With revTPSS, we obtain for Ir3Pt (#44) a DOS near EF (about ±0.2 eV) of 1.406 states/eV per atom and an average Fermi velocity of 3.506 10⁵ m/s.

Calculations on ordered Mg0.25Zn0.75O (#156) (under biaxial strain of -2.25% in the (10-10) plane) with MACE-MPA-0+D3(BJ) (machine-learned potential) yield a strain energy of 6.572 meV per atom and a half-trace of the in-plane stress tensor (compression negative) of -3.796 GPa.

Calculations on B2CS (#160) with DFT (LDA) (remark: doubtful: it includes the strain energy of another functional's geometry) yield an E_form of -0.12 eV/atom.

Calculations on BePtSe3 (#63) (at p = 4 GPa) with DFT-PBE yield a volume per atom of 20.1 Å³/atom.

Calculations on Cs2PbSnCl6 (#123) with HSE06@PBE yield a theoretical minimum direct band gap of 2.132 eV.

Calculations on ordered ZrGe0.5Si0.5O4 (#160) (at p = 1.5 GPa) with rigid-ion Morse (force field) yield a volume per atom of 25.1 Å³/atom.

Calculations on HfRuWN3 (I4mm) with DFT (LDA) yield a DOS near EF (about ±0.2 eV) of 0.531 states/eV per atom.

Calculations on ordered Ga0.5Al0.5N (#156) (P3m1 ordered phase, 12% dissimilar pairs) with PET-OMAD-S (machine-learned potential) yield an energy relative to the P3m1 ordering with 25% unlike pairs of -0.399 meV per atom.

With PBE+D3, we obtain for wurtzite indium(III) nitride (#186) (under biaxial strain of +3% in the (0001) plane) (remark: without LO-TO splitting) a top zone-centre optical mode of 516 cm⁻¹. Measurements on InN (F-43m) find a highest zone-centre phonon of 457 cm⁻¹ (film, Raman scattering).

Calculations on Li2BiCl5 (I4/m) with HSE06@PBE yield a theoretical energy band gap of 3.05 eV.

Calculations on WTiO4 (#65) with PET-MAD-S 1.6 (machine-learned potential) yield a bulk modulus B of 242 GPa.

Calculations on zinc telluride (ZnTe) (#216) with r²SCAN+D3(BJ) yield a volume per atom of 28.1 Å³/atom. In experiments on it, the volume is 28.22 Å³/atom (diffraction).